Calculated properties

trigonal CaMgIr<sub>2</sub>Ga<sub>2</sub> (P-3m1) was studied in DFT-r2SCAN, where its bulk modulus K equals 90 GPa.
Within DFT-r2SCAN, ScRhIn2 (I4/mmm) is found to have a 11 component of the elastic stiffness tensor in Voigt notation of 144 GPa, a 12 component of the elastic stiffness tensor in Voigt notation of 75.0 GPa, a 13 component of the elastic stiffness tensor in Voigt notation of 63.4 GPa, a 33 component of the elastic stiffness tensor in Voigt notation of 118 GPa, a 44 component of the elastic stiffness tensor in Voigt notation of 38.3 GPa and a 66 component of the elastic stiffness tensor in Voigt notation of 70.3 GPa.
Within DFT-r2SCAN, tetragonal Pt<sub>5</sub>TlSi (P4/mmm) is found to have a small-sphere absorption in water over the 400–700 nm range of 13 μm²/μm³ and a small-sphere absorption in water over the 700–1350 nm range of 4.2 μm²/μm³.
As measured, SrYSi4N7 (P63mc) has a volume of 11.57 Å³/atom (diffraction). hexagonal SrYSi<sub>4</sub>N<sub>7</sub> (P6<sub>3</sub>mc) was studied in DFT-r2SCAN, where its cell volume per atom equals 12 Å³ per atom.